Calculated properties

compound  space group  system  functional  remark  result  expt.
N-Nb2O5  -  (001) plane strained biaxially by -1.2%  r²SCAN  -  strain energy Es 5.151 meV/atom; mean biaxial stress (tension positive) -4.880 GPa  -
tetragonal Fe3Ir  No. 123  (001) plane strained biaxially by +1.2%  GGA-PBEsol  -  net magnetic moment μ 2.20 μB/atom  -
monoclinic ordered Ag2HfSe2.5S0.5  No. 6  -  r²SCAN  -  photon energy at which the absorption coefficient reaches 10 μm⁻¹ 1.994 eV; 589 nm reflectivity 32.52 %; index of refraction n for 589 nm light 3.538; extinction coefficient k at 589 nm 0.615; index of refraction n for 193 nm light 1.961; extinction coefficient k at 193 nm 1.544  -
orthorhombic LiMgLa2Ru2Si4  No. 21  (001) plane strained biaxially by +1.5%  LDA  -  density of states within about 0.2 eV of the Fermi energy 0.779 states/eV per atom  -
orthorhombic KInS  No. 63  -  GGA-PBEsol  -  formation energy -0.80 eV per atom  -
cubic MnTcF6  No. 225  antiferromagnetic order between adjacent (111) planes  HSE  doubtful: the run may have ended in a false, metastable or unconverged electronic or spin state  net magnetic moment μ 0.12 μB/atom  -
hexagonal Zr4GaSiC2  No. 187  -  r²SCAN  -  formation energy -0.87 eV per atom  -
Hg2Zn5Se7  I-4m2  -  HSE  -  theoretical direct band gap 1.132 eV; mh* (harmonic average over directions) 0.304 m_e  -
Ge2SnSSe2  C2  C2 order with 50% unlike pairs  GGA-PBEsol  doubtful: it relaxed to a cell whose proportions differ from the given one's by over 8%  V/N 22.5 Å^3/atom  -
orthorhombic MnFePtCo  No. 44  -  MACE-MPA-0 (machine-learned potential)  -  formation energy -0.12 eV per atom  -
pyrite-type SiN2  -  (001) plane strained biaxially by -2.4%  mBJ  -  conduction-band effective mass 0.66 m_e  -
L12 Ni3Sn  -  -  PBEsol+SOC  doubtful: the average over energy may be far from the value at the Fermi level itself, and can even change the other way  density of states within about 0.2 eV of the Fermi energy 0.703 states/eV per atom  -
orthorhombic LiAgCu4Ga2S8  No. 38  (010) plane strained biaxially by +2%  GGA-PBEsol  -  V/N 18.8 Å^3/atom  -
orthorhombic ScPtAuCu  No. 47  (001) plane strained biaxially by +0.75%  LAK  -  density of states within about 0.2 eV of the Fermi energy 0.613 states/eV per atom; ⟨vF⟩ 4.240 10⁵ m/s  -
monoclinic SrHg2InBi  No. 12  (010) plane strained biaxially by +2%  MACE-MPA-0 (machine-learned potential)  -  strain energy Es 2.579 meV/atom; mean biaxial stress (tension positive) 0.675 GPa  -
orthorhombic RuPtNi4Si6  No. 25  -  r²SCAN  -  formation energy -0.46 eV per atom  -
trigonal ScCuP2Se6  No. 163  -  r2SCAN+D3(BJ)  -  mh* (harmonic average over directions) 1.220 m_e  -
CaMgMo2N6  P1  +1% biaxial strain in the (010) plane  vdW-DF  -  theoretical band gap 0.36 eV  -
Tl4Se5Te  I4/m  at 0.5 GPa  PET-OMat-S (machine-learned potential)  -  V/N 28.5 Å^3/atom  -
tetragonal ordered Si0.125Ge0.875  No. 115  uniaxial strain ∥ [001]: +3%, transverse dimensions constant  r²SCAN  -  strain energy Es 7.610 meV/atom; uniaxial tensile stress (negative in compression) 3.932 GPa  -
CuPbSiP3  Cm  -  PET-OMat-S (machine-learned potential)  without LO-TO splitting  top zone-centre optical mode 459 cm⁻¹  -
CoPt4Ni3  I4/mmm  at 3 GPa  optPBE-vdW  -  density of states within about 0.2 eV of the Fermi energy 1.407 states/eV per atom; spin polarization ratio near the Fermi energy -54.10 %; largest local spin magnetic moment μ_spin 1.836 Bohr magnetons  -
cubic HfFe2  No. 227  tetrahedral magnetic structure  HSEsol  -  net magnetic moment μ 0.00 μB/atom  HfFe2 (Fd-3m): net moment 1.12 μB/atom (at 4.2 K)
Mg5CuNi2O8  P4/mmm  -  r²SCAN  doubtful  theoretical band gap 0.00 eV  -